DFT results

## CoP2 (P21/c), on the r2SCAN structure
an optimally tuned hybrid results
calculated band gap: 0.70 eV
measured: band gap = 0.34 eV (powder, temperature dependence of resistivity)

## half-Heusler TiCoSb (F-43m, cubic)
HSE06 results
volume: 16.4 Å³ per atom

## B2 IrAl (Pm-3m), on the r2SCAN structure
RPA results
cohesive energy: 6.22 eV per atom

## hausmannite (Mn$_{3}$O$_{4}$)
PBEsol results
volume: 10.8 Å³ per atom
measured: volume = 11.16 Å³/atom (diffraction)

## alpha-Fe$_{2}$O$_{3}$ (R-3c, rhombohedral)
PBE+D3 results
bulk modulus: 175 GPa
measured: bulk modulus = 202.7 GPa (corundum type (alpha), ceramic, ultrasonic)

## beryl (Be$_{3}$Al$_{2}$Si$_{6}$O$_{18}$)
HSE06+D3 results
formation energy: -2.98 eV per atom
measured: formation enthalpy = -9007 kJ/mol (beryl, 298 K)

## RbInS$_{2}$ (rubidium indium sulfide) (C2/c, monoclinic)
BEEF-vdW results
lattice constant a: 11.353 Å
lattice constant b: 11.353 Å
lattice constant c: 15.981 Å
cell angle β: 100.25 degrees
measured: a = 11.065, b = 11.064, c = 15.58 Å (single crystal, 153 K, single-crystal X-ray diffraction, on the paper's own axes)

## Fe$_{2}$(SeO$_{3}$)$_{3}$ (P6$_{3}$/m, hexagonal)
r²SCAN0 results
calculated least direct gap: 5.07 eV

## yttrium aluminum garnet (Y$_{3}$Al$_{5}$O$_{12}$)
r2SCAN results
remark: the highest of several
LO phonon at Γ: 856 cm⁻¹

## half-Heusler DyNiSb
PBE+D3 results
remark: 4f levels left out
calculated least direct gap: 1.25 eV

## CrCl$_{2}$ (chromium chloride) (Pnnm, orthorhombic)
RPBE results
remark: it relaxed far from the starting structure
formation energy: -1.02 eV per atom
measured: formation enthalpy = -395 kJ/mol (standard enthalpy)

## ordered Ba$_{0.6}$Sr$_{0.4}$TiO$_{3}$ (C2/m, monoclinic)
HSEsol results
calculated least direct gap: 3.42 eV
measured: Ba0.6Sr0.4TiO3 (alloy, Pm-3m): smallest direct gap = 3.55 eV (film, optical transmission)